Mg3HgS4 in P-43m | GAM | computed bandgap energy: 2.18 eV
HfSc3Ta4Ga4 in I4mm, -1.5% uniaxial strain along [100] | HSE06 | computed bandgap energy: 0.00 eV
ScSbO$_{4}$ in Cmmm, no. 65, (010) in-plane biaxial strain of -1% | r2SCAN0 | computed bandgap energy: 4.75 eV
BaLaTi$_{2}$O$_{5}$ in P4/mmm, no. 123 | r2SCAN+D3(BJ)-ATM | computed bandgap energy: 0.00 eV
YCu$_{5}$Sb in P4/mmm, no. 123, at the lattice parameters of YPd$_{5}$Sb | HSE06 | computed bandgap energy: 0.00 eV
Au$_{2}$CuAl in Cmmm, no. 65 | HSE06 | computed bandgap energy: 0.00 eV
AlLa$_{2}$Y in P4/mmm, no. 123 | optB88-vdW | computed bandgap energy: 0.00 eV
BaSnZnSb$_{2}$ in Cmc2$_{1}$, no. 36, under 3 GPa | HSE03 | computed bandgap energy: 0.00 eV
CuAgHgSnS$_{4}$ in I$\bar{4}$, no. 82, (001) in-plane biaxial strain of +0.75% | HSE06 | computed bandgap energy: 0.85 eV
BaSr$_{2}$LaO$_{4}$ in Cm, no. 8 | HSE06 | computed bandgap energy: 0.00 eV
Ti$_{2}$NiAg in P4mm, no. 99 | PBEsol | computed bandgap energy: 0.00 eV
In$_{2}$AlSb$_{3}$ in Cmc2$_{1}$, no. 36 | PBEsol | computed bandgap energy: 0.25 eV
CuGaSeTe in I2$_{1}$2$_{1}$2$_{1}$, no. 24, +2.4% biaxial (100) strain at constant perpendicular cell length | PBEsol0 | computed bandgap energy: 1.48 eV [measured: CuGaSeTe (I-42d): band gap = 1.5 eV (film, optical transmittance and reflectance)]
ordered K$_{0.5}$Li$_{0.5}$CuBr$_{2}$ in I222, no. 23 | HSE06 | computed bandgap energy: 3.45 eV
Cs$_{4}$RbCuO$_{2}$Te in P4/mmm, no. 123, sheared by +3.38% between the [110] and [001] axes | HSE06 | computed bandgap energy: 1.96 eV
Na$_{2}$AsF$_{5}$ in I4mm, no. 107 | DD-PBE0 | computed bandgap energy: 9.25 eV
Au6BSn2 in Fm-3m, on the lattice of Ni6BSn2 | r2SCAN | computed bandgap energy: 0.00 eV
Ca$_{2}$CdI$_{6}$ in P$\bar{3}$1m, no. 162 | HSE06+D3 | computed bandgap energy: 3.60 eV
CaPt3Si in I4mm | mBEEF | computed bandgap energy: 0.00 eV
ordered In$_{0.4}$Ga$_{0.6}$As$_{0.8}$Sb$_{0.2}$ in I$\bar{4}$m2, no. 119 | HSE06 | computed bandgap energy: 0.41 eV
MgGa$_{2}$ in C2/c, no. 15 | HSE06 | computed bandgap energy: 0.00 eV
Ge$_{3}$As$_{4}$ in P$\bar{4}$3m, no. 215 | r2SCAN | computed bandgap energy: 0.37 eV
NaAgCl$_{6}$ in R$\bar{3}$, no. 148 | HSE06 | computed bandgap energy: 1.09 eV
Ga3In2Bi5 in I-4m2, +2.4% biaxial strain in the (100) plane | HSE12 | computed bandgap energy: 0.00 eV
CsK$_{2}$ScP$_{2}$O$_{8}$ in P$\bar{3}$m1, no. 164, uniaxial [11$\bar{2}$0] strain of -1.2% | PBEsol | computed bandgap energy: 4.31 eV
Fe2CoSi in I-4m2 | HSE06 | computed bandgap energy: 0.00 eV
Sc2O2Se in P-3m1, on the lattice of Sc2O2S | PBEsol | computed bandgap energy: 1.16 eV
lanthanum arsenate in I4$_{1}$/amd, no. 141 | DD-RSH-CAM | computed bandgap energy: 8.15 eV
yttrium(III) selenide in C2/m, no. 12 | SCAN0 | computed bandgap energy: 3.05 eV
Zr$_{5}$Ta in P$\bar{6}$2m, no. 189 | HSE06 | computed bandgap energy: 0.00 eV
Rh$_{2}$PdAl in P4/mmm, no. 123, at the lattice parameters of Rh$_{2}$CuAl | HISS | computed bandgap energy: 0.00 eV
ZrV$_{2}$ in I4/mmm, no. 139 | r2SCAN+SOC | computed bandgap energy: 0.00 eV [measured: ZrV2 (Fd-3m): band gap = 0 eV (a metal, no gap)]